First-principles data

AcPtAl (P4/nmm), compare: elements / DFT (LDA) / V_0 (LDA) 22.29 Å^3/atom / LDA formation energy -0.959 eV/atom
YB12 (Fm-3m), compare: mixture / DFT (LDA) / V_0 (LDA) 7.79 Å^3/atom / LDA formation energy -0.264 eV/atom [experiment: volume 8.11 Å³/atom (diffraction)]
Pd2Ga (I4/mmm), compare: structure / DFT (LDA) / V_0 (LDA) 13.87 Å^3/atom / LDA formation energy -0.596 eV/atom [experiment: Pd2Ga (Pnma): volume 14.54 Å³/atom (diffraction), formation enthalpy -193.2 kJ/mol (powder, direct synthesis calorimetry)]
Ta11W3Pt2Se2 (P4mm), compare: mixture / DFT (LDA) / V_0 (LDA) 16.86 Å^3/atom / LDA formation energy -0.334 eV/atom
Na2SO3 (disodium sulfite) (P-3), compare: mixture / DFT (LDA) / V_0 (LDA) 12.26 Å^3/atom / LDA formation energy -1.930 eV/atom [experiment: volume 13.10 Å³/atom (diffraction), formation enthalpy -1090 kJ/mol (trigonal, 298 K)]
PmSmN2 (R-3m), compare: mixture / DFT (LDA) (remark: 4f levels left out) / V_0 (LDA) 15.60 Å^3/atom / LDA formation energy -1.733 eV/atom
LiSr2FeN2 (P42/mnm), compare: mixture / DFT (LDA) / V_0 (LDA) 16.56 Å^3/atom / LDA formation energy -0.653 eV/atom / maximum atomic moment m_max within the LDA 0.68 μB
LaRu3B2 (P6/mmm), compare: mixture / DFT (LDA) / V_0 (LDA) 13.04 Å^3/atom / LDA formation energy -0.403 eV/atom [experiment: volume 13.63 Å³/atom (diffraction)]
Sr5Sm2O8 (P-3m1), compare: mixture / DFT (LDA) (remark: 4f levels left out) / V_0 (LDA) 16.22 Å^3/atom / LDA formation energy -3.211 eV/atom
TiN (titanium(III) nitride), compare: elements / DFT (LDA) / V_0 (LDA) 9.07 Å^3/atom / LDA formation energy -2.147 eV/atom [experiment: volume 9.49 Å³/atom (diffraction), formation enthalpy -80.5 kcal/mol (face-centred cubic)]
rhodarsenide (Rh2As), compare: structure / DFT (LDA) / V_0 (LDA) 13.74 Å^3/atom / LDA formation energy -0.391 eV/atom
Nb3CN2 (P6_3/mcm), compare: mixture / DFT (LDA) / V_0 (LDA) 10.41 Å^3/atom / LDA formation energy -1.223 eV/atom
Li2Pd2Sn (R3m), compare: mixture / DFT (LDA) / V_0 (LDA) 14.52 Å^3/atom / LDA formation energy -0.608 eV/atom
BiCuOTe (P4/nmm), compare: mixture / DFT (LDA) / V_0 (LDA) 18.49 Å^3/atom / LDA formation energy -0.662 eV/atom
AuAsTe (P2_12_12_1), compare: mixture / DFT (LDA) / V_0 (LDA) 23.27 Å^3/atom / LDA formation energy -0.011 eV/atom
KLi6AsSe2 (R-3m), compare: mixture / DFT (LDA) / V_0 (LDA) 16.84 Å^3/atom / LDA formation energy -1.060 eV/atom